Simulation summary

BaCa2LaIr (P4/mmm, #123); MACE-MPA-0 (machine-learned potential); cell volume per atom 38.2 Å³/atom
In4NPAs2 (P3m1); PBEsol; cell volume per atom 24.1 Å³/atom
In2Ga2PAs3 (P3m1), +2.4% uniaxial strain along [0001]; CAM-B3LYP; cell volume per atom 25.3 Å³/atom
WSi (P4/nmm), +2% uniaxial strain along [100]; LDA; cell volume per atom 13.9 Å³/atom
Ga4NP2As (Amm2, #38); PBEsol; cell volume per atom 18.3 Å³/atom
MgZn4O5 (I4/mmm, #139), +0.75% biaxial strain in the (100) plane; PBEsol; cell volume per atom 9.8 Å³/atom
HfTa3Nb2Au2 (I4mm, #107); r²SCAN; cell volume per atom 18.2 Å³/atom
In3Al3P5Bi (Cm, #8); PBEsol; cell volume per atom 24.5 Å³/atom
PZO (R-3c, #167); HSE06; cell volume per atom 14.1 Å³/atom [experiment: PbZrO3 (Pbam): volume = 14.27 Å³/atom (100 K, diffraction)]
SiGeN2O (P1, #1); PBEsol; cell volume per atom 12.3 Å³/atom
Al3PAsSb (Cm, #8); r²SCAN; cell volume per atom 24.1 Å³/atom
cadmium selenide (P63/mmc, #194); LDA; cell volume per atom 21.8 Å³/atom [experiment: CdSe (P63mc): volume = 28.05 Å³/atom (diffraction)]
rhombohedral BiAlO3 (R3c); r²SCAN; cell volume per atom 11.1 Å³/atom
β-Ge3N4 (P63/m), at 10 GPa; optB88-vdW; cell volume per atom 12.1 Å³/atom
MoPd4 (I4/m), +1% biaxial strain in the (001) plane; SevenNet-l3i5 (machine-learned potential); cell volume per atom 15.2 Å³/atom
Y3Ru2Ni (P4/mmm), -1% biaxial strain in the (110) plane; HSE06; cell volume per atom 19.1 Å³/atom
LiAlSe2 (I-42d); SCAN; cell volume per atom 23.1 Å³/atom
GaBP2 (P-4m2, #115); PBEsol; cell volume per atom 15.5 Å³/atom
hcp argon (P63/mmc, #194); HSE06+D3; cell volume per atom 42.5 Å³/atom
tantalum monoxide (R-3m, #166), at 16 GPa; vdW-DF3-opt1; cell volume per atom 10.4 Å³/atom [experiment: TaO (Fm-3m) at ambient pressure: volume = 10.50 Å³/atom (diffraction)]
La2Si2Te (R-3m, #166); PET-OMat-S (machine-learned potential); cell volume per atom 26.4 Å³/atom
SrZrN2 (P4/nmm); PET-OMat-S (machine-learned potential); cell volume per atom 17.2 Å³/atom
TiTa2W3 (P4/mmm, #123); r2SCAN+SOC; cell volume per atom 16.5 Å³/atom
sodium gallate (R-3m, #166), +2% biaxial strain in the (0001) plane; r2SCAN+rVV10; cell volume per atom 10.4 Å³/atom [experiment: unstrained NaGaO2 (Pna21): volume = 13.12 Å³/atom (diffraction)]